Calculated properties

DFT-PBEsol gives Nb2CGe MAX phase (space group P63/mmc) an atomic volume of 14 Å3/atom.
DFT (LDA) gives 1T-platinum diselenide an atomic volume of 19 Å3/atom. As measured, it has a volume of 20.18 Å³/atom (diffraction).
PET-OMAD-S (machine-learned potential) predicts that TaVO5 (space group I4mm) (at 4 GPa) has an atomic volume of 16 Å3/atom. Experiment gives TaVO5 (Pnma) at ambient pressure a volume of 16.19 Å³/atom (diffraction).
DFT-PBE predicts that BaCd3Se4 (space group Pm-3m) has an atomic volume of 28 Å3/atom.
DFT-PBE predicts that rhombohedral CuFe5O8 (space group R-3m) (remark: not the ground state) has an atomic volume of 11 Å3/atom.
PBE+D3(BJ) predicts that rhombohedral GaIn4P2Sb3 (space group R3m) has an atomic volume of 30 Å3/atom.
AM05 gives scheelite-type potassium perruthenate an atomic volume of 18 Å3/atom. In experiments on it, the volume is 17.03 Å³/atom (diffraction).
rev-vdW-DF2 gives monoclinic PtSbSe3 (space group C2/m) an atomic volume of 23 Å3/atom.